DFT results

Crystal & Symmetry & System & Functional & Result & measured \\
\hline
perovskite TbMnO$_3$ & - & - & AM05 & lattice parameter along the a axis 5.829 Å; lattice parameter b 7.303 Å; lattice parameter c 5.214 Å & a = 5.831, b = 7.403, c = 5.297 Å (diffraction, on the paper's own axes) \\
hexagonal GdAgGe & P$\bar{6}$2m & - & r2SCANh & spin moment per Gd atom 7.13 μB & - \\
2H-MoSe$_2$ & - & - & optB88-vdW & lattice parameter along the a axis 3.332 Å; lattice parameter c 13.170 Å & a = 3.291, c = 12.937 Å (powder XRD) \\
tetragonal BaTiO3 & P4mm & - & rev-vdW-DF2 & cell volume per atom 12.9 A^3/atom & volume = 12.85 Å³/atom (diffraction) \\
hexagonal FeGe & - & - & vdW-DF3-opt2 & lattice parameter along the a axis 4.932 Å; lattice parameter c 4.016 Å & a = 4.998, c = 4.051 Å (single crystal, 293 K, single-crystal X-ray diffraction) \\
ferrite (Fe) & - & - & DFT-r2SCAN & bulk modulus K 179 GPa & bulk modulus = 170 GPa (isothermal) \\
Pt2Al3 & P-3m1 & - & DFT-r2SCAN & cohesive energy 5.51 eV atom⁻¹ & - \\
russellite Bi$_2$WO$_6$ & - & structure relaxed at the r²SCAN level & G0W0@r2SCAN, plus r2SCAN's shift by spin-orbit coupling & computed lowest direct bandgap 3.68 eV & - \\